Calculated properties

| Compound | Space group | Case | experimental value | Functional | V/N [Å³/atom] |
|---|---|---|---|---|---|
| trigonal CsO8S2Tl | P-3 | no spin | - | r²SCAN+U | 16.4 |
| triclinic Hf3O12Tl4 | P-1 | - | - | DFT-PBEsol | 13.1 |
| trigonal Ag25Bi3O18 | P-3 | - | volume = 15.77 Å³/atom (diffraction) | DFT (r2SCAN) | 15.9 |
| tetragonal BiIMg4Se2 | I-4 | - | - | DFT (r2SCAN) | 31.2 |
| Sr6MgCo2WO14 | P4/n | - | - | r²SCAN+U | 12.8 |
| monoclinic ErNiSc | Pm | - | - | BEEF-vdW | 20.9 |
| tetragonal Ga2Na2O12Si3Th | I41/acd | - | - | DFT (r2SCAN) | 10.9 |
| Na2Sc5S6 | R-3m | - | - | r²SCAN+rVV10 | 19.8 |
| LiMg5Nb5O17(SO4) | P1 | - | - | r²SCANh | 12.5 |
| tetragonal NbScSi | I4/mmm | - | - | DFT (r2SCAN) | 18.5 |
| cubic GeO6SeTe | P213 | - | - | r²SCAN+rVV10 | 13.5 |
| hexagonal N6Re3Sc | P63/mcm | - | - | DFT (r2SCAN) | 11.3 |
| monoclinic Co2LaNaO5 | P21/m | - | - | DFT (r2SCAN) | 11.2 |
| SrCaBN2Cl | Pnma | - | - | DFT (r2SCAN) | 18.2 |
| rhombohedral O13Pb3Ta4 | R3m | - | - | DFT (r2SCAN) | 14.8 |
| monoclinic O2SbTl | C2/c | - | - | r²SCAN+rVV10 | 19.9 |
| triclinic Cs4Fe5Ge4O24Si3 | P-1 | - | - | r²SCAN+U | 17.4 |
| rhombohedral Ba2NbO6Zr | R-3 | - | - | DFT (r2SCAN) | 15.2 |
| tetragonal AsCa5Pd2 | I4/mcm | - | - | DFT (r2SCAN) | 26.2 |
| Pb2AlPaO6 | R3 | - | - | DFT (r2SCAN) | 13.6 |
| monoclinic In2MgS3Se | C2/m | - | - | r²SCAN+rVV10 | 22.8 |
| trigonal KLa3NiPtTe3 | P-3m1 | - | - | r²SCAN+D4 | 31.1 |
| orthorhombic In6Rh5 | Immm | - | - | DFT (r2SCAN) | 17.6 |
| tetragonal Pt4TaZn3 | P4/mmm | - | - | DFT (r2SCAN) | 14.7 |